Crystal; Symmetry; Functional; Result; experimental value
layered perovskite Sr₂Nb₂O₇; Cmc2₁; PBE+D3; energy of formation -2.98 eV/atom; -
PbFCl-type SrClF; -; r2SCANh; "elastic constant C33 75.7 GPa; elastic constant C44 30.0 GPa; elastic constant C66 31.9 GPa"; C33 = 76.8 GPa (ultrasonic and Brillouin scattering), C44 = 28.7 GPa (ultrasonic and Brillouin scattering), C66 = 31.5 GPa (ultrasonic and Brillouin scattering)